Calculated properties

| Compound | Symmetry | Case | measured | Method | Remark | Result |
|---|---|---|---|---|---|---|
| Pd8Zn2P | P4/mmm | neutral missing phosphorus atom, 44-atom cell, μi = μi(pure element) | - | PBEsol | - | defect formation energy 3.80 eV |
| Rh5Sn3 | Cmmm | - | - | r2SCAN | - | DOS within ~0.4 eV of EF 0.502 states/eV per atom |
| SrAl2Te4 | I422 | neutral missing aluminum atom, supercell of 28 atoms | - | HSE06 | - | theoretical widest gap in the density of states around EF 0.684 eV; theoretical E_LUMO − E_HOMO 0.281 eV; net spin magnetic moment per cell 1 Bohr magnetons; max. atomic spin moment ms 0.287 Bohr magnetons |
| MgPd2Ag | P4/mmm | neutral Mg vacancy, 32-atom cell, from the pure elements | - | rev-vdW-DF2 | doubtful: it includes the strain energy of another functional's geometry | defect formation energy 3.23 eV |
| NaH4AsO5 | P2_1/m | - | - | r2SCAN+SOC | - | theoretical widest gap in the density of states around EF 4.731 eV; theoretical E_LUMO − E_HOMO 4.731 eV |
| A15 Mo3Sn | - | sodium incorporated on the tin sublattice, 1 out of 8 | - | r2SCAN+SOC | - | DOS within ~0.4 eV of EF 0.538 states/eV per atom |
| TiNiAg (110) surface | I4mm | t_film = 11.2 Å | - | HSE06 | - | theoretical electronic band gap 0.00 eV |
| BiFeO3 (bismuth ferrite) | R-3c | - | BiFeO3 (R3c): volume = 12.36 Å³/atom (296 K, diffraction) | PBEsol | doubtful | cell volume per atom 11.2 Å^3/atom |